Computed values

Ge₂TiSiN₄ [I-4] | DFT-PBE | mean atomic volume 13.6 A^3/atom
M'-type yttrium tantalate, biaxially strained by -1.2% in the (001) plane | DFT-PBEsol | unit-cell parameter a 5.043 angstrom | lattice parameter b 5.357 angstrom | lattice constant c 5.328 angstrom | D_calc 7.752 g cm⁻³ | mean nearest-neighbour distance 1.974 angstrom | min. Y–1NN distance 2.282 angstrom; vs observed: YTaO4 (M' monoclinic, P2/c): density 7.55 g/cm³ (lightly doped phosphor); YTaO4 (P2/c): a = 5.109, c = 5.296 Å (powder, synchrotron X-ray diffraction, on the paper's own axes)
θ-dinickel silicide | DFT (r2SCAN) | density of electronic states g(E) within roughly 0.2 eV on either side of the Fermi level 0.520 states/eV per atom
Mo4Cr4CN7 [P3m1], +2% biaxial strain in the (0001) plane, other dimensions held | DFT (r2SCAN) (remark: doubtful) | density of electronic states g(E) within roughly 0.4 eV on either side of the Fermi level 0.606 states/eV per atom